Calculated properties

Compound	Symmetry	Case	Functional	Remark	Result	measured
In3GaS4	P2/m	Se substituting for S (site 1 of 4), 1 in 16	GGA-PBEsol	doubtful: it relaxed to a cell whose proportions differ from the given one's by over 8%	substitutional energy 0.21 eV	-
Mn2Ga3	P4/m	Pb substituting for Ga (next to 8 Ga and 4 Mn), 1 in 18	LDA	doubtful: it includes the strain energy of another functional's geometry	substitutional energy 3.40 eV	-
HfZr2Co3	P-3m1	(10-10) surface, 7.7 Å film	HISS	-	density of states N(E) averaged over approximately EF ± 0.2 eV 0.346 states/eV per atom; spin polarisation in the vicinity of the Fermi level 23.51 %; maximum atom-resolved spin moment 1.716 μB	-
Si₄Ge₃Sn	Amm2, no. 38	V_Si× (next to 4 Si), periodic cell with 32 atoms	r²SCAN	-	mean outward relaxation of the nearest neighbours around the defect -0.625 angstrom; largest displacement magnitude among host-lattice atoms 2.453 angstrom	-
NiAs-type titanium monoselenide	-	Ag_Ti, 1 out of 18	mBEEF	-	density of states N(E) averaged over approximately EF ± 0.4 eV 0.730 states/eV per atom	-
Ga₂SnTe	I-42d, no. 122	(110)-oriented surface, 8.7 Å thin film	HSE	-	valence band maximum below the vacuum level 4.71 eV	-
YScRh2Te2	P-4m2	-	mBEEF	-	volume per atom 21.4 Å^3/atom	-
CaPtAl₄	P2₁/m, no. 11	In_Al (4-fold site), 1 out of 16	r²SCAN	-	density of states N(E) averaged over approximately EF ± 0.4 eV 0.300 states/eV per atom	-
Mg₂Zn₃S₄Se	Cm, no. 8	V_Mg× (next to 3 S and 1 Se), 30-atom cell, μi = μi(pure element)	GGA-PBEsol	doubtful	energy of formation 5.36 eV	-
L12 AgCu3	Pm-3m	-	HSE	-	density of states N(E) averaged over approximately EF ± 0.2 eV 0.265 states/eV per atom	-
Na₂InGaS₄	I-4, no. 82	-	HSE	-	volume per atom 25.0 Å^3/atom	-
HfTi3N4	I4/mmm	-	r²SCAN	-	cell parameter a 4.328 angstrom; c 8.632 angstrom	-
BaAuSn	P-6m2, no. 187	(11-20)-oriented surface, 7.3 Å thin film	GGA-PBEsol	-	surface energy γ 0.75 J/m²	-
In₇N₃P₃As	Cm, no. 8	Zn_In (site 3 of 7), 1 out of 14	r²SCAN	-	density of states N(E) averaged over approximately EF ± 0.4 eV 0.122 states/eV per atom	-
Al₂Ga₂Se₃S₂	Cm, no. 8	-	r²SCAN	-	ρ 4.540 g cm⁻³; mean NN distance 2.499 angstrom; cell parameter a 12.72 angstrom; lattice constant b 3.662 angstrom; c 9.157 angstrom; β (conventional cell) 122.0 deg	-
antimony triselenide (Sb₂Se₃)	P2₁/m, no. 11	(010)-oriented surface, 6.0 Å thin film	SOGGA	-	electron affinity 4.58 eV	Sb2Se3 (Pnma): electron affinity = 4.15 eV
SrZnBiSb	I4/mmm	-	AM05	doubtful: it includes the strain energy of another functional's geometry	heat of formation -0.52 eV atom⁻¹	-
RbCdSbBr2Cl4	C2	-	optPBE-vdW	-	mixing energy relative to RbCdSbCl₆ and RbCdSbBr₆ in the P312 structure -1.420 meV atom⁻¹	-
TaNi3	R-3m	(0001) surface, 12.8 Å film	PET-OMat-S (machine-learned potential)	-	surface energy γ 2.10 J/m²	-
triclinic niobium trisulfide	-	Si_S (site 4 of 6), 1 out of 24	r2SCAN+SOC	doubtful: it includes the strain energy of another functional's geometry	substitutional energy 2.84 eV	-
ScCu₄Sn	F-43m, no. 216	Zn_Cu, 1 out of 16	SevenNet-l3i5 (machine-learned potential)	-	substitutional energy -0.02 eV	-
rock salt lead polonide	-	-	GGA-PBEsol	-	volume per atom 35.5 Å^3/atom	volume = 35.77 Å³/atom (diffraction)
AuAl	I4/mcm	-	PET-MAD-S 1.6 (machine-learned potential)	-	heat of formation -0.29 eV atom⁻¹	AuAl (β): formation enthalpy = -77.4 kJ/mol
Ta4GaAlC2	P-6m2	P substituting for C, 1 in 8	HSE	doubtful: it includes the strain energy of another functional's geometry	substitutional energy 2.48 eV	-